DFT results

[r²SCAN+rVV10] La2HfSe5 (space group Pnma): atomic volume = 24.6 A^3/atom
[DFT (PBE)] Cu7PbSn (space group P4/nmm, no. 129): atomic volume = 16.1 A^3/atom
[DFT (PBE)] ordered Cs0.5Rb0.5GaS2 (space group C2, no. 5): atomic volume = 31.9 A^3/atom
[r2SCAN meta-GGA] Ru4B5P (space group P-6m2, no. 187): atomic volume = 10.0 A^3/atom
[r²SCAN+U+rVV10] VO (space group Cmcm, no. 63): atomic volume = 9.9 A^3/atom [expt.: VO (Fm-3m): volume 8.74 Å³/atom (diffraction)]
[r2SCAN meta-GGA] BaMgMnBi2 (space group P-3m1): atomic volume = 33.3 A^3/atom
[r2SCAN meta-GGA] K2NaMnH5 (space group I4/mcm): atomic volume = 17.2 A^3/atom
[r2SCAN meta-GGA] LiZnVO4 (space group Cmcm): atomic volume = 11.2 A^3/atom
[r2SCAN meta-GGA] TlGaSn2Se6 (space group P1, no. 1): atomic volume = 30.6 A^3/atom
[r2SCAN meta-GGA] Ca2Ni7 (space group R-3m, no. 166): atomic volume = 13.9 A^3/atom
[r2SCAN meta-GGA] Hf4CoP (space group P4/mcc, no. 124): atomic volume = 17.8 A^3/atom
[r2SCAN meta-GGA] Ni3SnC (space group Pm-3m): atomic volume = 11.4 A^3/atom
[r²SCAN+rVV10] NOI (space group C2/m, no. 12): atomic volume = 23.0 A^3/atom
[HSE06 hybrid DFT] Ac2AlTiO6 (space group I4/mmm): atomic volume = 12.1 A^3/atom
[r²SCAN+U] Ga2AlCrO6 (space group Cmc21, no. 36): atomic volume = 9.9 A^3/atom
[r2SCAN meta-GGA] Ni4O5 (space group P-3m1, no. 164): atomic volume = 9.3 A^3/atom